C14 NbFe2: calculated and measured properties

Formation energy. Calculations give -0.117 eV/atom with r2SCAN-L, 0.023 eV/atom with PBE0, -0.183 eV/atom with PBEsol, 0.036 eV/atom with HSE06, -0.185 eV/atom with AM05, -0.171 eV/atom with revPBE+D3, 0.061 eV/atom with HSE06+D3, -0.155 eV/atom with PBE, -0.024 eV/atom with r2SCAN, -0.134 eV/atom with PET-OMat (a learned potential that was trained on PBE), at its own relaxed structure and not DFT's, -0.172 eV/atom with LDA, 0.038 eV/atom with HSEsol, -0.169 eV/atom with rVV10 and -0.159 eV/atom with optB88-vdW. Experiment gives -40.8 kJ/mol, or -0.141 eV/atom (formation enthalpy, C14 Laves (MgZn2 type), drop solution calorimetry).

Lattice constant a. Calculations give 4.864 Å with r2SCAN+D3, 4.935 Å with r2SCANh, 4.699 Å with AM05, 4.961 Å with PBE0, 4.705 Å with PBEsol, 4.957 Å with HSE06, 4.822 Å with revPBE, 4.793 Å with PBE, 4.706 Å with revPBE+D3, 4.884 Å with r2SCAN, 4.667 Å with LDA, 4.713 Å with vdW-DF-cx, 4.786 Å with r2SCAN-L and 4.835 Å with RPBE. Measurements give 4.83 Å (C14), 4.82 Å (MgZn2 type (C14)), 4.835 Å (C14) and 4.843 Å (300 K, powder XRD).

Lattice constant c. Calculations give 8.074 Å with HSE06, 8.02 Å with BLYP, 7.928 Å with r2SCAN+rVV10, 7.738 Å with PBEsol, 8.056 Å with PBE0, 7.949 Å with r2SCAN, 7.982 Å with r2SCAN-L, 7.846 Å with PBE, 7.997 Å with r2SCANh, 8.138 Å with r2SCAN0, 7.799 Å with optB86b-vdW, 7.636 Å with LDA, 8.068 Å with B3LYP and 8.187 Å with LAK. Experiment gives 7.89 Å (C14).